First-principles data

Crystal & Symmetry & measured & Functional & Volume [Å³/atom] \\
\hline
β-cadmium tellurite & - & volume = 14.95 Å³/atom (293 K, diffraction) & revPBE+D3 & 15.0 \\
AuCd-type MoPt & - & - & optB88-vdW & 15.4 \\
crednerite CuMnO2 & - & volume = 11.38 Å³/atom (diffraction) & AM05 & 11.2 \\
perovskite KCoF3 & Pm-3m & volume = 13.49 Å³/atom (diffraction) & BLYP & 14.3 \\